With r2SCAN meta-GGA, we obtain for tetragonal Pd9NbY2 (No. 123) a theoretical VBM–CBM gap of 0.00 eV.

Calculations on monoclinic praseodymium trihydride(11-1) surface (No. 12) with DFT (PBEsol) yield a surface formation energy of 0.70 J m⁻².

With r2SCAN+rVV10, we obtain for hexagonal NbInBiTe5 (No. 186) (remark: the magnetic order is undecided) a net magnetic moment μ of 0.12 μB/atom.

With r2SCAN meta-GGA, we obtain for monoclinic Al9Mn3Y2Ca4 (No. 12) a largest local moment of 4.01 μ_B, a volume magnetization μ_0M of 0.00 T, a spin polarization ratio at the Fermi energy (absolute value) of 0.00 % and an energy gain of the FM state over the most stable alternative spin configuration of -39 meV per magnetic atom.

With r2SCAN meta-GGA, we obtain for rock-salt strontium oxide (No. 225) an average volume per atom of 17.2 Å³ per atom. Experimentally, it has a volume of 17.01 Å³/atom (diffraction).

Calculations on tetragonal ReWB2 (No. 109) with r2SCAN meta-GGA yield an E_form of -0.21 eV per atom.

Calculations on rhombohedral Sn2Sr2Te (No. 166) with r2SCAN meta-GGA yield a net magnetic moment μ of 0.00 μB/atom.

With r2SCAN meta-GGA, we obtain for monoclinic AlMgSr2N3 (No. 8) a crystal density of 4.25 g/cm^3, a decomposition energy ΔE_d (compound minus competing phases) of 50 meV/atom and a crystal binding energy relative to isolated atoms of 4.36 eV per atom.

With r2SCAN+rVV10, we obtain for triclinic Hg3As4O12Br2 (No. 2) an E_form of -1.08 eV per atom.

Calculations on In2Ge2S3 (P-3m1) with r2SCAN+rVV10 yield a net magnetic moment μ of 0.00 μB/atom.

With DFT (PBEsol), we obtain for LiV2O4 (Fd-3m) a G of 70 GPa and a modulus of elasticity of 182 GPa.

With r2SCAN meta-GGA, we obtain for cubic Sn7InPd8VHf7 (No. 216) a theoretical VBM–CBM gap of 0.35 eV.

Calculations on monoclinic NiSbO5P (No. 14) with r2SCAN+U+rVV10 yield an average volume per atom of 12.4 Å³ per atom.

With r2SCAN meta-GGA, we obtain for tetragonal TiFeBa3N4 (No. 129) (remark: the magnetic order is undecided) a net magnetic moment μ of 0.00 μB/atom.

With r2SCAN+U, we obtain for tetragonal MoZrBa2O6 (No. 139) a net magnetic moment μ of 0.00 μB/atom.

Calculations on NiPdSi (P4/nmm) (reaction: release_Ni) with the RPA on a reaction (on r2SCAN's orbitals) yield an energy to give off solid Ni by the RPA of 0.78 eV per Ni atom.

With r2SCAN meta-GGA, we obtain for BaYCuO3 (Cmce) a crystal density of 5.61 g/cm^3, a decomposition energy ΔE_d (compound minus competing phases) of 35 meV/atom and a crystal binding energy relative to isolated atoms of 5.77 eV per atom.

Calculations on 3R-indium monoselenide (scheme: MBD-FI, parts: layers) with HSE06 without dispersion (on r2SCAN+rVV10's structures) yield an exfoliation energy (HSE06, no vdW correction) of -1.3 meV/Å^2.

Calculations on orthorhombic CdCu3SbS5 (No. 62) with r2SCAN+rVV10 yield an average volume per atom of 19.9 Å³ per atom.

With r2SCAN meta-GGA, we obtain for RuIrO3 (P21/c) an average volume per atom of 11.0 Å³ per atom.

Calculations on ZnFeIn2Ga2O7N (P3m1) with r2SCAN+U yield a stabilisation energy of spiral magnetic order with respect to the lowest-energy collinear order of 12.7 meV per magnetic atom and a spin-spiral rotation angle per unit length of 725 ° per nm.

With r2SCAN+rVV10, we obtain for tetragonal Be4P2S (No. 119) a bulk modulus of 98 GPa.

Calculations on hexagonal BeFe14Th3 (No. 189) with r2SCAN with spin-orbit coupling in second variation yield a μ_orb of the most magnetic atom (r2SCAN) of 0.050 μ_B.

Calculations on monoclinic CrCuF7 (No. 12) with r2SCAN+U+rVV10 yield a largest local moment of 1.56 μ_B, a volume magnetization μ_0M of 0.00 T and an energy gain of the FM state over the most stable alternative spin configuration of -75.6 meV per magnetic atom.

With HSE06 hybrid DFT, we obtain for tetragonal MnLiP (No. 129) a largest local moment of 4.17 μ_B and a volume magnetization μ_0M of 0.00 T.

With r2SCAN meta-GGA, we obtain for cubic boron sulfide (No. 199) an average volume per atom of 66.8 Å³ per atom. In the lab, B2S3 (P21/c) shows a volume of 20.04 Å³/atom (diffraction).

With r2SCAN+rVV10, we obtain for monoclinic Al3LaTe6 (No. 12) an average volume per atom of 33.0 Å³ per atom.

Calculations on Ni4Pd11In (I4/mmm) with r2SCAN meta-GGA yield an average volume per atom of 14.2 Å³ per atom.

Calculations on Mn2Rh12P7 (P-6) with r2SCAN meta-GGA yield an E_form of -0.74 eV per atom.

With HSE06 with spin-orbit coupling, we obtain for rhombohedral RhLu3O6 (No. 148) a Rashba contribution to the spin texture at the conduction band edge (HSE06) of 0.00 %, a HSE06 VBM valley splitting of 0.000 meV and an offset of the smallest direct gap above the band gap from the HSE06 hybrid functional with spin-orbit interaction of 0.00 eV.

With r2SCAN meta-GGA, we obtain for monoclinic Pd13Co2Th5 (No. 12) a crystal density of 12.32 g/cm^3, a decomposition energy ΔE_d (compound minus competing phases) of 75 meV/atom, a crystal binding energy relative to isolated atoms of 5.39 eV per atom and a DOS at E_F of 0.14 per eV per atom.

With HSE06 hybrid DFT, we obtain for NaMn3AlO8 (R-3m) a largest local moment of 2.70 μ_B, a volume magnetization μ_0M of 0.00 T and an energy gain of the FM state over the most stable alternative spin configuration of -1 meV per magnetic atom.